We ran GGA-PBEsol on tetragonal MoGeSi (I4mm, tetragonal) and found that its lattice parameter along the a axis is 3.245 Å and its c is 8.009 Å.
We ran r²SCAN on tetragonal Ti2TaNbRu4 (P4/mmm, tetragonal) and found that its lattice parameter along the a axis is 4.404 Å and its c is 6.243 Å.
We ran GGA-PBEsol on As substituting for Se in GeSb2Se2Te2 (R-3m) (1 in 8) and found that its lattice parameter along the a axis is 4.124 Å, its c is 37.69 Å, its average distance from the dopant site to its 6 nearest neighbors is 2.880 Å and its change in cell volume per atom is -0.086 %.
When rhombohedral Pb2SeTe (R-3m, rhombohedral) is calculated with GGA-PBEsol, the lattice parameter along the a axis is 4.431 Å and the c is 21.69 Å.
We ran GGA-PBE on Zr substituting for Nb (next to 2 As and 4 P) in TaNbAsP (Cm) (under -0.75% of biaxial strain in the (010) plane (on the ordered crystal's own axes), 25% Zr) and found that its lattice parameter along the a axis is 11.99 Å, its unit-cell parameter b is 3.493 Å, its c is 6.714 Å, its average distance from the dopant site to its 6 nearest neighbors is 2.639 Å and its change in cell volume per atom is 1.259 %.
We ran GGA-PBE on Al replacing Zn (site 1 of 3) in trigonal CdZn3O4 (P3m1, trigonal) (Al doping level: 8.33%) and found that its lattice parameter along the a axis is 3.339 Å, its c is 11.11 Å, its average distance from the dopant site to its 4 nearest neighbors is 1.829 Å and its change in cell volume per atom is -0.490 %.
We ran GGA-PBEsol on CdZnO2 (R-3m) and found that its lattice parameter along the a axis is 3.160 Å, its c is 15.73 Å, its mass density is 7.682 g/cm³, its mean distance to the closest neighbouring atom is 2.206 Å and its mean interatomic distance between cadmium and its 6 nearest neighbouring atoms is 2.339 Å.
When Si replacing P in rock salt scandium phosphide (sublattice concentration 1/16) is calculated with GGA-PBEsol, the lattice parameter along the a axis is 5.262 Å, the average distance from the dopant site to its 6 nearest neighbors is 2.672 Å and the change in cell volume per atom is 0.504 %.
We ran GGA-PBE on tetragonal Hf3CN2 (I4/mmm, tetragonal) and found that its lattice parameter along the a axis is 3.235 Å, its c is 13.81 Å, its mass density is 13.22 g/cm³, its mean distance to the closest neighbouring atom is 2.273 Å and its shortest interatomic distance is 2.258 Å.
We ran GGA-PBE on Cu replacing Zn in tetragonal Li6ZnO4 (P42/nmc, tetragonal) (sublattice concentration 1/4) and found that its lattice parameter along the a axis is 6.581 Å, its c is 4.655 Å, its average distance from the dopant site to its 4 nearest neighbors is 2.007 Å and its change in cell volume per atom is -0.133 %.
We ran GGA-PBE on Al replacing Zn in orthorhombic CsLaZnTe3 (Cmcm, orthorhombic) (Al doping level: 16.7%) and found that its lattice parameter along the a axis is 4.651 Å, its unit-cell parameter b is 17.22 Å, its c is 12.26 Å, its average distance from the dopant site to its 4 nearest neighbors is 2.706 Å and its change in cell volume per atom is 0.949 %.
In the lab, SrAg2 (Imma) shows a = 4.817, b = 7.71, c = 8.263 Å (diffraction, on the paper's own axes). When SrAg2 (Imma) is calculated with GGA-PBE, the lattice parameter along the a axis is 4.864 Å, the unit-cell parameter b is 7.778 Å, the c is 8.358 Å, the mass density is 6.372 g/cm³, the mean distance to the closest neighbouring atom is 3.005 Å and the shortest interatomic distance is 2.832 Å.
When Ge substituting for Ga (site 1 of 2) in In2Ga2Se3Te (P3m1) (12.5% Ge) is calculated with PBE+D3(BJ), the lattice parameter along the a axis is 3.991 Å, the c is 16.53 Å, the average distance from the dopant site to its 4 nearest neighbors is 2.633 Å and the change in cell volume per atom is 0.801 %.
We ran GGA-PBE on orthorhombic PdPtSi2 (Pmn21, orthorhombic) and found that its lattice parameter along the a axis is 3.580 Å, its unit-cell parameter b is 5.620 Å, its c is 6.049 Å, its mass density is 9.761 g/cm³, its mean distance to the closest neighbouring atom is 2.443 Å and its shortest interatomic distance is 2.433 Å.
When rhombohedral NaLiNb2O6 (R3, rhombohedral) is calculated with GGA-PBE, the lattice parameter along the a axis is 5.393 Å, the c is 14.00 Å, the mass density is 4.402 g/cm³, the mean distance to the closest neighbouring atom is 1.960 Å and the mean interatomic distance between niobium and its 3 nearest neighbouring atoms is 1.885 Å.
Experiment gives LiNbO3 (R-3) a = 5.212, c = 14.356 Å (powder, Powder X-ray Rietveld refinement). Experiment gives LiNbO3 (R3c) a density of 4.7 g/cm³ (single crystal, Li-deficient). We ran GGA-PBE on ilmenite-type LiNbO3 (R-3) and found that its lattice parameter along the a axis is 5.245 Å, its c is 14.45 Å, its mass density is 4.278 g/cm³, its mean distance to the closest neighbouring atom is 1.948 Å and its mean interatomic distance between niobium and its 3 nearest neighbouring atoms is 1.893 Å.